Within r2SCAN, hexagonal PtSSe in No. 186 is found to have a density of states within about 0.2 eV of the Fermi level of 0.552 states/eV per atom.
A two-dimensional structure of BiInSeTe2 was studied in HSE06, where its computed band gap equals 1.21 eV.
Within PBE, tetragonal Co2FeIn in No. 123 is found to have a volume of 13.4 Å³ per atom. In the lab, Co2FeIn (Fm-3m) shows a volume of 11.67 Å³/atom (diffraction).
Within r2SCAN, a two-dimensional structure of TiZr2S6 (ΔL/L_0 = +2.4% along the in-plane direction orthogonal to a shortest lattice vector, other dimensions clamped) is found to have an ionization potential of 6.52 eV.
Within PBEsol, rhombohedral ordered CoGe0.25Si0.75 in No. 146 (under +2.4% shear between [0001] and [11-20]) is found to have a computed band gap of 0.00 eV.
Within PBE, monoclinic Li2VScO4 in No. 10 is found to have a volume of 9.7 Å³ per atom.
rhombohedral ordered Hg0.2Zn0.8S in No. 160 was studied in PBE0, where its computed band gap equals 2.52 eV.
orthorhombic SiTe2 in No. 72 was studied in r2SCAN+rVV10, where its mean electron effective mass equals 0.38 electron masses.
Within PBEsol, delta-NbNi3 (biaxially strained by -1.2% in the (010) plane) is found to have a computed band gap of 0.00 eV.
Within PW91, rhombohedral Ag3Ni3Sn2 in No. 160 is found to have a formation energy of 0.20 eV per atom.
hexagonal MnGa2SiO6 in No. 187 (pressure: 6 GPa) was studied in PBEsol, where its change in volume equals -4.062 %.
monoclinic Cs4PbSnSe6 in No. 8 was studied in HSE06@PBE, where its computed smallest direct gap equals 1.877 eV.
Hf3ZrTi2N6 in Pm (+0.75% biaxial strain in the (001) plane) was studied in PBE, where its volume equals 11.2 Å³ per atom.
Within PET-OMAD-S+D3(BJ) (machine-learned potential), hexagonal RbCdCl3 in No. 186 is found to have a formation energy of -1.57 eV per atom. In experiments on RbCdCl3 (Pnma), the formation enthalpy is -856.3 kJ/mol (by solution calorimetry).
Within PBEsol, tetragonal Ba3TaTi2O9 in No. 123 is found to have a volume of 12.9 Å³ per atom.
Within HSE06@PBE, hexagonal SnC in No. 186 (pressure: 12 GPa) is found to have a computed smallest direct gap of 2.198 eV.
tetragonal GaScAl2O6 in No. 121 was studied in mBJ, where its mean electron effective mass equals 1.04 electron masses.
A two-dimensional structure of As2Se3 (cell parameters taken from As2S3) was studied in rSCAN, where its electron affinity equals 3.83 eV.
ScB4P5 in R3m was studied in PBEsol, where its density equals 3.053 g/cm³, its mean distance to the nearest neighbour equals 2.016 Å, its lattice constant a equals 3.193 Å, its lattice constant c equals 44.93 Å and its mean distance from the P site to its first shell of neighbours equals 1.956 Å.
wurtzite GaN in P63mc (+0.75% biaxial strain in the (0001) plane) was studied in PBE0@PBE, where its computed band gap equals 3.49 eV. In the lab, unstrained GaN (P63mc) shows a band gap of 3.39 eV (300 K).
Within rVV10, trigonal W2MoReS8 in No. 156 is found to have a lattice constant a of 3.222 Å, a lattice constant c of 24.73 Å, a density of 6.769 g/cm³ and a mean distance to the nearest neighbour of 2.436 Å.
Within GFN1-xTB (tight binding), rhombohedral Co3PtSi4 in No. 146 is found to have a lowest optical phonon at the zone centre (negative if imaginary) of 92.65 cm⁻¹.
tetragonal ordered MgSe0.25Te0.75 in No. 115 (biaxially strained by +0.75% in the (100) plane) was studied in TPSS, where its volume equals 32.6 Å³ per atom.
Within PBE, NaAlH4 in I41/a (-4.5% biaxial strain in the (001) plane) is found to have a lowest optical phonon at the zone centre (negative if imaginary) of 102.2 cm⁻¹, a mean electronic relative permittivity of 3.320, a long-wavelength refractive index (mean over directions) of 1.822 and a birefringence (extraordinary less ordinary index) of 0.061.
Cd3Sn5S8 in Fmm2 was studied in vdW-DF-C09, where its formation energy equals -0.46 eV per atom.
Within MACE-MPA-0 (machine-learned potential), rhombohedral CoNi2Cu2 in No. 160 (biaxially strained by +1.5% in the (0001) plane) is found to have an energy relative to the unstrained cell of 5.506 meV/atom and a mean in-plane stress, positive in tension of 5.012 GPa.
defect chalcopyrite ZnGa2S4 (biaxially strained by -2% in the (001) plane) was studied in PBEsol, where its volume equals 20.2 Å³ per atom.
A two-dimensional structure of ordered GeSe0.5Te0.5 was studied in rev-vdW-DF2, where its computed band gap equals 0.60 eV.
Within PBE, Ba2FeWO6 in Fm-3m is found to have a density of states within about 0.2 eV of the Fermi level of 0.220 states/eV per atom, a spin polarisation near the Fermi level of -100 % and a largest spin moment on one atom of 3.824 μB. When Ba2FeWO6 (I4/m) is measured, the ordered moment is 3.49 μB (for Fe, 10 K, neutron powder diffraction).
Within PBEsol, trigonal PbAl2CGe in No. 156 (remark: doubtful: it includes the strain energy of another functional's geometry) is found to have a formation energy of 0.19 eV per atom.
Within PET-MAD-S 1.6 (machine-learned potential), RbHgCl3 in Pm-3m is found to have a shear modulus (Hill average) of 12.47 GPa, a Young's modulus (Hill average) of 33.16 GPa, an elastic constant C11 of 55.64 GPa, an elastic constant C12 of 20.80 GPa, an elastic constant C44 of 9.95 GPa and a Poisson's ratio (Hill average) of 0.330.
Within PBE+U, cubic SrTiO3 in No. 221 (+2.4% [111] uniaxial strain, lateral dimensions fixed) is found to have an energy relative to the unstrained cell of 6.389 meV/atom and a uniaxial stress, positive in tension of 6.990 GPa.